Computed values

[LAK] Ga₆AsSb₅ (Cm) (remark: doubtful: it includes the strain energy of another functional's geometry): formation energy = -0.29 eV/atom
[r2SCAN meta-GGA] ordered Hf₀.₅Zr₀.₅Br₃.₅Cl₀.₅ (P1) (remark: doubtful: it includes the strain energy of another functional's geometry): formation energy = -1.81 eV/atom
[DFT (PBEsol)] B20 PdAl (remark: doubtful: it includes the strain energy of another functional's geometry): formation energy = -0.92 eV/atom; vs lab value: PdAl (phase not stated): formation enthalpy = -185 kJ/mol, or -0.958 eV/atom
[DFT (PBE)] ordered In₀.₂Ga₀.₄Al₀.₄As₀.₄P₀.₆ (Cm): formation energy = -0.42 eV/atom
[r2SCAN meta-GGA] Suzuki-type Li₆VCl₈: formation energy = -2.01 eV/atom
[DFT-LDA] VReSe₄, freestanding sheet: formation energy = -0.51 eV/atom
[r2SCAN+D3(BJ)] HfSSe (Cm), freestanding sheet, 1 monolayer: formation energy = -1.65 eV/atom
[PET-OMat-S (machine-learned potential)] ordered Ga₀.₇₅Al₀.₂₅Sb₀.₂₅P₀.₂₅As₀.₅ (Pm): formation energy = -0.32 eV/atom
[MACE-MPA-0 (machine-learned potential)] KYOS (Pmm2): formation energy = -2.13 eV/atom
[LAK] AlTaO₄ (Cmc2₁) (remark: doubtful: it includes the strain energy of another functional's geometry): formation energy = -3.04 eV/atom
[DFT-LDA] GeBi2Te4 (R-3m), sheet, 1 layer (remark: doubtful: it includes the strain energy of another functional's geometry): formation energy = -0.13 eV/atom
[DFT-LDA] Y₂O₃ (R3̄c) (remark: doubtful: it includes the strain energy of another functional's geometry): formation energy = -3.86 eV/atom; vs lab value: Y2O3 (Ia-3): formation enthalpy = -1908.5 kJ/mol
[revTPSS] ferroelectric LiNbO3 (R3c) (remark: doubtful: it includes the strain energy of another functional's geometry): formation energy = -2.41 eV/atom; vs lab value: formation enthalpy = -1365.2 kJ/mol (hexagonal, 298 K)
[PET-OMat-S (machine-learned potential)] Si₇C₃Ge₄ (R3m): formation energy = 0.37 eV/atom
[DFT (PBEsol)] Pb₃Sn₃S₃Te₂Se (Cm): formation energy = -0.43 eV/atom
[DFT (PBEsol)] Ge7C (P-43m): formation energy = 0.31 eV/atom
[SevenNet-l3i5 (machine-learned potential)] ε-Ti₂N: formation energy = -1.38 eV/atom; vs lab value: formation enthalpy = -397.4 kJ/mol, or -1.373 eV/atom (handbook value quoted as experimental)
[DFT (PBE)] ordered In₀.₂₅Al₀.₇₅N (P3m1) (remark: doubtful: it includes the strain energy of another functional's geometry): formation energy = -0.89 eV/atom
[DFT (PBEsol)] ordered Na₀.₅Li₀.₅GeTaO₅ (C2): formation energy = -2.37 eV/atom
[BLYP] SnSi₃CGe₃ (Cm) (remark: doubtful: it includes the strain energy of another functional's geometry): formation energy = 0.25 eV/atom
[DFT (PBE)] ordered In₀.₆Al₀.₂Ga₀.₂P₀.₆As₀.₄ (Cm): formation energy = -0.32 eV/atom
[PBE+D3(BJ)] SrCaSbI (P4/mmm) (remark: doubtful: it includes the strain energy of another functional's geometry): formation energy = -1.35 eV/atom
[DFT (PBEsol)] WTaC2 (P-6): formation energy = -0.02 eV/atom
[DFT (PBEsol)] ordered Cs₀.₅Rb₂.₅AuGe₄ (Pmm2): formation energy = -0.26 eV/atom